Task: estimate the BEEF-vdW result for CaAl3Au4 (space group #123) (at the lattice parameters of CaMg3Au4).
Answer: theoretical Eg 0.00 eV

Q: What does rSCAN give for MgAl2Se4 (space group #97)?
A: The theoretical Eg is 1.05 eV.

Q: What does HSE06 give for In3PS3 (space group #8)?
A: The theoretical Eg is 1.51 eV.

Task: estimate the r²SCAN+SOC result for SrCuTeF (space group P4/nmm) (+2.4% uniaxial strain along [100], other dimensions held).
Answer: theoretical Eg 1.59 eV

Q: What does HSE06 give for CsKPdGe2 (space group #187)?
A: The theoretical Eg is 0.87 eV.

Q: What does HSE06 give for Mg5Se2Te3 (space group I-4m2) (on the lattice of Mg5S2Te3)?
A: The theoretical Eg is 3.35 eV.

Q: What does r²SCAN+D3(BJ) give for cadmium hafnate (space group #148)?
A: The theoretical Eg is 3.63 eV.

Task: estimate the LDA result for CsRbLi2I4 (space group Imm2).
Answer: theoretical Eg 3.41 eV

Q: What does HSEsol give for ZrIn2Ga (space group #139)?
A: The theoretical Eg is 0.00 eV.

Task: estimate the HSE06 result for HgZn2Te3 (space group #44).
Answer: theoretical Eg 1.28 eV

Task: estimate the PBE0+SOC result for CaB2HfO6 (space group R-3c).
Answer: theoretical Eg 7.77 eV

Task: estimate the PBEsol result for RuGa2 (space group #70) (remark: doubtful: the gap is so narrow that the bands may be crossed or inverted).
Answer: theoretical Eg 0.14 eV
Measurements on RuGa2 (Fddd) find a band gap of 0.36 eV (polycrystal, 95% dense, Arrhenius fit of resistivity above 500 K).

Task: estimate the r²SCANh result for LaTlO3 (space group #194) (at the lattice parameters of LaInO3).
Answer: theoretical Eg 2.34 eV

Task: estimate the r2SCAN result for Mg4Pt3AuGa2 (space group #5).
Answer: theoretical Eg 0.00 eV

Task: estimate the HSE06 result for Sr2AlNbO6 (space group Fm-3m) (+1.6% uniaxial strain along [110]).
Answer: theoretical Eg 4.44 eV

Task: estimate the r²SCAN+rVV10 result for Mg3InSc4Ni2 (space group Amm2).
Answer: theoretical Eg 0.00 eV